Simulation summary

AgPbCl3 in Cm
functional: r2SCAN+rVV10
volume: 27.6 Å³/atom

RbInSnAs₂ in C2/m, no. 12
functional: r2SCAN+rVV10
volume: 29.8 Å³/atom

KPb₂ in P6₃/mmc, no. 194
functional: r²SCAN
volume: 35.2 Å³/atom
experiment: volume = 34.44 Å³/atom (diffraction)

NaPtF₆ in P312, no. 149
functional: r²SCAN
volume: 14.3 Å³/atom

SrZnIO6 in P312
functional: r²SCAN
volume: 14.0 Å³/atom

La₂Co₁₂Si₇ in P-6, no. 174
functional: r²SCAN
volume: 13.0 Å³/atom

LaRh₂Cu₄ in I4/mmm, no. 139
functional: r²SCAN
volume: 15.2 Å³/atom

Ni4PdCu4 in I4/mmm
functional: r²SCAN
volume: 11.4 Å³/atom

C₂P₄O₄S₄F₄ in P2/c, no. 13
functional: r2SCAN+rVV10
volume: 17.8 Å³/atom
experiment: volume = 18.42 Å³/atom (178 K, diffraction)

ScCrRh₆ in P4/mmm, no. 123
functional: r²SCAN
volume: 14.2 Å³/atom

K₃PO₃S in P2₁/m, no. 11
functional: r²SCAN
volume: 19.2 Å³/atom

Pa₂Se₅ in C2/c, no. 15
functional: r2SCAN+rVV10
volume: 24.9 Å³/atom

AgMnBr6 in C2/m
functional: r2SCAN+U+rVV10
volume: 28.9 Å³/atom

C13H16O3 in P21
functional: r2SCAN+rVV10
volume: 8.5 Å³/atom

Zr₅Ge₂Te in I4/mcm, no. 140
functional: r²SCAN
volume: 20.5 Å³/atom

SrIr2Sn2 in P4/nmm
functional: r²SCAN
volume: 22.2 Å³/atom

Na₃In₃CrO₈ in R-3m, no. 166
functional: r2SCAN+U
volume: 12.6 Å³/atom

NaLiCeSe3 in P21/m
functional: r2SCAN+rVV10
volume: 24.3 Å³/atom

PbLuAuS3 in Cmcm
functional: r²SCAN
volume: 24.5 Å³/atom

Mg3AuGa3 in C2/m
functional: r²SCAN
volume: 18.9 Å³/atom

Fe4Ni7Ir in P-1
functional: r²SCAN
volume: 11.4 Å³/atom

Sc₆PdSe₂ in Pnma, no. 62
functional: r²SCAN
volume: 20.9 Å³/atom

TlMg₂In₂Cl₇ in C2/m, no. 12
functional: r2SCAN+rVV10
volume: 25.9 Å³/atom

Sc₆P₂TeSe₃ in C2/m, no. 12
functional: r²SCAN
volume: 20.8 Å³/atom